Simulation summary

- Ga$_5$Al$_3$N$_4$P$_4$ (R3m, #160): SCAN+rVV10 (remark: doubtful: it includes the strain energy of another functional's geometry) formation energy per atom -0.5 eV per atom
- SrCaPb2Te4 (Imma): DFT (PBEsol) volume per atom 34 Å³/atom
- NaCaPbNbO$_6$ (F$\bar{4}$3m, #216): DFT (PBEsol) lowest ω$_{opt}$(Γ) (< 0 if imaginary) -208.8 cm-1
- Ga$_4$TeSe$_3$ (Cm, #8), ε_[010] = +1.6%, uniaxial: r2SCAN+D3(BJ) largest Te–ligand distance in the first coordination shell 2.638 Å, avg. transverse strain ε$_T$ -0.414 %
- Y$_3$Sc$_3$RhPbSi (P$\bar{6}$, #174): WC (remark: doubtful: the average over energy may be far from the value at the Fermi level itself, and can even change the other way) density of electronic states g(E) within roughly 0.2 eV on either side of the Fermi level 1.053 states/eV per atom
- TiNiCo$_2$ (P4/mmm, #123): DFT (PBEsol) formation energy per atom -0.4 eV per atom
- PdTe (F$\bar{4}$3m, #216): DFT (PBEsol) volume per atom 26 Å³/atom; vs measured: PdTe (P63/mmc): volume 21.17 Å³/atom (diffraction)
- CrRh5 (P4/mmm), +2.4% uniaxial strain along [100]: PET-OMat-S (machine-learned potential) volume per atom 14 Å³/atom
- PbBr$_2$ (Pnma, #62), lattice parameters set to PbCl$_2$ values: DD-RSH-CAM computed lowest direct band-gap energy E$_{dir}$ 4.377 eV
- Pb$_4$SnSe$_2$Te$_3$ (Imm2, #44), ε$_{biax}$ = +1.5% in the (010) plane: GFN1-xTB (tight binding) energy relative to the unstrained structure 10.62 meV/atom, average in-plane stress (σ$_{xx}$ + σ$_{yy}$)/2 (tensile > 0) 3.733 GPa
- FeSi-type RuSi (P213), +1.5% biaxial strain in the (111) plane: r2SCAN meta-GGA computed band gap 0.3 eV; vs measured: unstrained RuSi (P213): band gap 0.31 eV (activated resistivity)
- vacancy-ordered double perovskite Rb$_2$SeBr$_6$, at a pressure of 8 GPa: HSE06 hybrid DFT a-axis length 9.766 Å, mass per unit volume 5.200 g/cm^3, nearest-neighbor distance averaged over all atoms 2.706 Å, shortest Rb–neighbor distance in the first coordination shell 3.453 Å, largest Rb–ligand distance in the first coordination shell 3.453 Å, ΔV/V -25.14 %